Computed values

| formula | symmetry | functional | B_0 [GPa] | experiment |
|---|---|---|---|---|
| cubic titanium trialuminide | - | PBEsol | 112 | TiAl3 (I4/mmm): bulk modulus = 97 GPa (ultrasonic pulse echo) |
| ReCoGe | P-62m, hexagonal | PET-OMat-S (machine-learned potential) | 230 | - |